Calculated properties

Task: estimate the r2SCAN meta-GGA result for CrHfTaC3 in Imm2.
Answer: volume 11.1 Å³ per atom

Q: What does DFT (PBEsol) give for Pt2Ag3 in I4/mmm?
A: The volume is 15.9 Å³ per atom.

Q: What does TPSS give for ordered PbS0.25Se0.25Te0.5 in Fmmm (remark: doubtful: it includes the strain energy of another functional's geometry)?
A: The energy relative to the Pmmm order is -34.74 meV/atom.

Task: estimate the HSE06 hybrid DFT result for NaCdCl3 in R-3 (remark: doubtful).
Answer: hole mass (harmonic mean over directions) 2.014 m_e

Q: What does BEEF-vdW give for TlMnOSe in P4/nmm?
A: The volume is 22.9 Å³ per atom.

Task: estimate the B1WC result for C6FI2N3O6 in C2 (+2% uniaxial strain along [001]).
Answer: calculated smallest direct gap 3.274 eV

Task: estimate the r2SCAN meta-GGA result for Fe2Pd2Ni5 in C2/m ((010) in-plane biaxial strain of +3%, no out-of-plane cell relaxation).
Answer: net moment 1.18 μB per atom

Task: estimate the DFT (PBEsol) result for ordered Ag2Si0.5Ge0.5S3 in Cm (under an applied pressure of 4 GPa).
Answer: volume 19.7 Å³ per atom

Task: estimate the rev-vdW-DF2 result for HfO3 in Cmcm.
Answer: median energy of the optical transitions 9.117 eV

Q: What does r2SCAN meta-GGA give for VFeIrNi in Pmmm (remark: doubtful)?
A: The volume is 12.5 Å³ per atom.

Q: What does DFT (PBEsol) give for Ni2GeSi in Pmc21?
A: The volume is 12.5 Å³ per atom.

Q: What does DFT-LDA give for CaY2Au2AgIn3 in Imm2?
A: The density of states within about 0.4 eV of the Fermi level is 0.455 states/eV per atom.

Task: estimate the GAM result for CuAlSe2 in Cm (cell parameters taken from CuAlS2).
Answer: median energy of the optical transitions 5.250 eV

Task: estimate the MACE-MPA-0 (machine-learned potential) result for Pb5SnS6 in C2/m.
Answer: volume 26.9 Å³ per atom

Task: estimate the r2SCAN meta-GGA result for VRhPd6 in P4/mmm.
Answer: volume 14.6 Å³ per atom

Task: estimate the MACE-MPA-0 (machine-learned potential) result for ZrTaFe2Ir2Ga2 in P-4m2.
Answer: lowest optical phonon at the zone centre (negative if imaginary) 78.91 cm⁻¹

Task: estimate the optB88-vdW result for GeH4 in I-43m.
Answer: energy of formation 0.06 eV per atom

Task: estimate the r2SCAN meta-GGA result for 2H delafossite InAgO2.
Answer: volume 14.8 Å³ per atom
When InAgO2 (R-3m) is measured, the volume is 14.63 Å³/atom (diffraction).

Q: What does DFT (PBEsol) give for Mn4Co3Pd in P4/mmm?
A: The density of states within about 0.2 eV of the Fermi level is 0.781 states/eV per atom, the spin polarisation near the Fermi level is 70.37 %, the largest spin moment on one atom is 3.382 μB, the magnetocrystalline anisotropy (positive for an easy axis) is 0.029 meV/atom, the magnetocrystalline anisotropy per volume (positive for an easy axis) is 0.385 MJ/m³ and the orbital moment of the most magnetic element is 0.011 μB.

Q: What does r2SCAN meta-GGA give for Co4Zn3Sn in I4/mmm (cell parameters taken from Rh4Zn3Sn)?
A: The mean distance to the nearest neighbour is 2.595 Å and the mean distance from the Co site to its 14 nearest neighbours is 2.810 Å.

Task: estimate the HSE06 hybrid DFT result for Cr2ZrS4 in C2/m (↑↓↑↓ spin stacking of (010) planes).
Answer: largest spin moment on one atom 3.388 μB

Q: What does HSE06 hybrid DFT give for CuC2N3 in Pnma?
A: The calculated smallest direct gap is 4.173 eV.

Task: estimate the rev-vdW-DF2 result for SrPbBi4O8 in Cm (cell parameters taken from BaSrBi4O8).
Answer: mean electron mass 0.47 electron masses

Task: estimate the MACE-MPA-0 (machine-learned potential) result for Ga2Al2B3As7 in R3m.
Answer: volume 19.3 Å³ per atom

Task: estimate the r²SCAN-L result for ordered Hf2.5Zr0.5CP in Amm2 (ε_biax = -1.5% in the (100) plane).
Answer: density of states within about 0.2 eV of the Fermi level 0.328 states/eV per atom

Task: estimate the r2SCAN meta-GGA result for Ca2PtO4 in Cmmm.
Answer: energy of formation -2.23 eV per atom

Q: What does PET-OMat-S (machine-learned potential) give for Ga4Al3N3As4 in Imm2 (ε_biax = +1% in the (010) plane)?
A: The energy relative to the unstrained cell is 1.897 meV/atom and the mean in-plane stress, positive in tension is 1.719 GPa.

Q: What does DFT (PBEsol) give for Ta2TiSi2C5 in P3m1 (under an applied pressure of 5 GPa)?
A: The density of states within about 0.2 eV of the Fermi level is 0.370 states/eV per atom.

Task: estimate the MACE-MPA-0 (machine-learned potential) result for anatase-type ZrO2.
Answer: energy relative to the P3121 structure -304.5 meV/atom

Q: What does r2SCAN meta-GGA give for Mo4Ru3Al in Pmmm?
A: The density of states within about 0.2 eV of the Fermi level is 1.103 states/eV per atom.

Task: estimate the HSE06+D3 result for C6H4F4Br2P2 in P-1 (under an applied pressure of 3 GPa).
Answer: lattice constant a 5.649 Å, lattice constant b 6.159 Å, lattice constant c 8.047 Å, density 2.610 g/cm³, mean distance to the nearest neighbour 1.332 Å and shortest distance from C to its first shell of neighbours 1.082 Å

Q: What does PBEsol+DMFT give for CuAgIrBr6 in R3 (ε_biax = +1.2% in the (0001) plane)?
A: The largest lasting moment of a d shell in the paramagnet is 0.001 μB, the largest instantaneous moment of a d shell is 0.090 μB and the mass enhancement of the quasiparticles is 1.000.